compound & symmetry & system & theory & remark & E$_{vac}$ − E$_{F}$ [eV] & experiment \\
\hline
PdNiSi$_{2}$(100) slab & Pmn2$_{1}$, #31 & 8.5 Å film & DFT-PBEsol & - & 4.82 & - \\
1T-VTe2 & P-3m1 & sheet, 1 layer & PBE+D3(BJ) & - & 4.50 & VTe2 (P-3m1): work function 4.7 eV (film, 1 layer, (001) face, 300 K, synchrotron photoemission) \\
Sc$_{2}$Ta$_{2}$GaAs(110) slab & F222, #22 & 6.8 Å film & r2SCAN+D3(BJ) & - & 3.56 & - \\
Ta$_{3}$SeS$_{5}$ & - & free-standing 2D crystal & DFT-PBE & doubtful & 4.90 & - \\
CaGeSi(11$\bar{2}$0) slab & R3m, #160 & 7.8 Å film & DFT-PBE & - & 3.20 & - \\
NiSi (nickel monosilicide) & Pmmn, #59 & (001) surface plane, 9.4 Å film & DFT-r2SCAN & - & 4.61 & NiSi (Pnma): work function 4.84 eV \\
rock-salt zirconium nitride(001) slab & - & 9.2 Å film & DFT-PBE & - & 2.14 & ZrN (Fm-3m): work function 3.9 eV \\
Ti$_{2}$Cu(100) slab & I4/mmm, #139 & 5.8 Å film & vdW-DF-C09 & - & 3.10 & - \\
Ca$_{3}$GaAl$_{2}$Sb(100) slab & Imm2, #44 & 10.8 Å film & DFT (LDA) & - & 3.65 & - \\
rutile tungsten dioxide(001) slab & - & 6.7 Å film & DFT-PBEsol & - & 4.05 & WO2 (P21/c): work function 4.95 eV \\
NbSSe & R3m, #160 & free-standing 2D crystal, 2 layers & r2SCAN+rVV10 & doubtful & 6.05 & - \\
LiC$_{6}$(10$\bar{1}$0) slab & P6/mmm, #191 & 11.2 Å film & DFT-PBE & - & 5.54 & - \\
trigonal Te & P3121 & (0001) surface, 10.0 Å film & HSE03 & - & 4.40 & Te (A8, P3121): work function 4.73 eV (thermionic) \\
AuCuFe2Bi2 & - & (001) film, about 8 Å thick & DFT-PBE & - & 3.82 & - \\
HfTiSi$_{2}$ & - & (100)-oriented film, about 7 Å thick (on the ordered crystal's own axes) & DFT-PBE & - & 3.76 & - \\
tetragonal BaNi$_{2}$As$_{2}$(101) slab & - & 11.6 Å film & DFT-r2SCAN & - & 4.21 & - \\